| Crystal | Space group | Functional | Average volume per atom [Å³ per atom] | experiment |
|---|---|---|---|---|
| zinc-blende aluminum arsenide | F-43m | rSCAN | 22.8 | volume = 22.67 Å³/atom (diffraction) |
| PtAsBr | P3m1 | PBE+D3(BJ) | 22.0 | - |
| ZnCdC2O6 | R-3 | GGA-PBEsol | 10.4 | - |
| HfTiGe2O8 | Immm | r²SCAN | 10.4 | - |
| Bi2Se3 | Pnma | SevenNet-0 (machine-learned potential) | 30.4 | volume = 28.11 Å³/atom (diffraction) |
| ZnSiO3 | C2/m | LDA | 9.2 | ZnSiO3 (C2/c): volume = 11.05 Å³/atom (diffraction) |
| SrPbZrTiO6 | Pmm2 | GGA-PBE | 13.9 | - |
| theta-tantalum nitride | P-6m2 | r²SCAN | 10.8 | volume = 10.78 Å³/atom (diffraction) |
| LiI | Fm-3m | GGA-PBEsol | 25.7 | volume = 27.00 Å³/atom (diffraction) |
| HfZr3O8 | Amm2 | r²SCAN | 11.2 | - |
| Zn2Cd3SSe2Te2 | Cm | Stillinger-Weber (force field) | 27.2 | - |
| NbWSi4 | C2/m | PET-MAD-S 1.6 (machine-learned potential) | 13.9 | - |